First-principles data

According to hybrid DFT (HSE06), trigonal InScN$_{2}$ [P3m1] (+3.6% biaxial strain in the (0001) plane, other dimensions held) has a theoretical smallest direct gap of 2.034 eV.

At the DFT (PBEsol) level, Pb2ScNbO6 [Pmm2] shows a theoretical smallest direct gap of 2.337 eV. When Pb2ScNbO6 (alloy, Pm-3m) is measured, the band gap is 3.2 eV (optical absorption edge).

At the HSE06@PBE level, monoclinic MoWS$_{3}$Se [Cm] shows a theoretical smallest direct gap of 1.957 eV.

At the GW (G₀W₀@PBE) level, galena (PbS) [Fm-3m] shows a theoretical smallest direct gap of 0.822 eV. In experiments on PbS (Fm-3m), the smallest direct gap is 0.41 eV (rocksalt, 300 K).

At the hybrid DFT (HSE06) level, orthorhombic GeSi$_{7}$ [Amm2] (+1% uniaxial strain along [001]) shows a theoretical smallest direct gap of 1.360 eV.

According to PBE0, hexagonal MoWS$_{4}$ [P$\bar{6}$m2] (+1% uniaxial strain along [11-20]) has a theoretical smallest direct gap of 2.817 eV. Experimentally, unstrained Mo0.5W0.5S2 (alloy, P63/mmc) has a smallest direct gap of 1.86 eV (300 K, A exciton transition energy, exciton binding not added).

According to vdW-DF-cx, KLiTaNbO6 [R3] has a theoretical smallest direct gap of 2.727 eV.

At the DFT (PBE) level, orthorhombic Al$_{8}$P$_{7}$As [Pmm2] shows a theoretical smallest direct gap of 1.519 eV.

According to DFT (PBEsol), a nanosheet of BiPS$_{3}$ has a theoretical smallest direct gap of 0.932 eV.

At the GW (G₀W₀@PBE) level, wurtzite gallium phosphide [P6$_{3}$mc] (+3% biaxial strain in the (0001) plane, other dimensions held) shows a theoretical smallest direct gap of 1.400 eV. Measurements on GaP (P63mc) find a band gap of 2.19 eV (nanostructure, film, 10 K, photoluminescence excitation).

At the PBE0 level, SnPtS4 [P-3m1] shows a theoretical smallest direct gap of 2.829 eV.

At the DFT (PBEsol) level, trigonal SnSiC$_{2}$ [P3m1] (+2.4% biaxial strain in the (0001) plane, other dimensions held) shows a theoretical smallest direct gap of 1.600 eV.

According to DFT (PBE), rhombohedral LuY$_{3}$O$_{6}$ [R3] has a theoretical smallest direct gap of 4.506 eV.

At the HSE06@PBE level, monoclinic Si$_{5}$Ge$_{7}$ [Cm] shows a theoretical smallest direct gap of 0.774 eV.

At the hybrid DFT (HSE06) level, rhombohedral magnesium germanium nitride [R3m] (at 10 GPa) shows a theoretical smallest direct gap of 1.736 eV. Experimentally, MgGeN2 (Pna21) has a band gap of 4.28 eV (film, optical transmittance).

At the HSE06@PBE level, Ge3Si3N8 [R-3m] shows a theoretical smallest direct gap of 4.101 eV.

At the GW (G₀W₀@LDA) level, tetragonal CdPbF$_{4}$ [P4/mmm] shows a theoretical smallest direct gap of 5.864 eV.

At the HSE06@PBE level, β-silicon nitride (at 4 GPa) shows a theoretical smallest direct gap of 6.029 eV. As measured, Si3N4 (cubic spinel, Fd-3m) at ambient pressure has a band gap of 4.8 eV (powder, soft X-ray absorption and emission spectroscopy).

At the hybrid DFT (HSE06) level, orthorhombic Ti$_{3}$HfO$_{8}$ [Pmmm] shows a theoretical smallest direct gap of 3.307 eV.

According to HSE06@PBE, cubic lithium hydride [Fm$\bar{3}$m] (+3% uniaxial strain along [110]) has a theoretical smallest direct gap of 3.956 eV.

At the GFN1-xTB (tight binding) level, monoclinic MoSSe [Cm] shows a theoretical smallest direct gap of 1.268 eV.

According to HSE06@PBE, rhombohedral NbTaAg$_{2}$O$_{6}$ [R3] has a theoretical smallest direct gap of 3.743 eV.

According to DFT (r2SCAN), monoclinic Ta$_{2}$ScYO$_{8}$ [C2] (+1.5% biaxial strain in the (001) plane) has a theoretical smallest direct gap of 4.375 eV.

At the HSE06@PBE level, In3GaTe4 [P3m1] shows a theoretical smallest direct gap of 0.713 eV.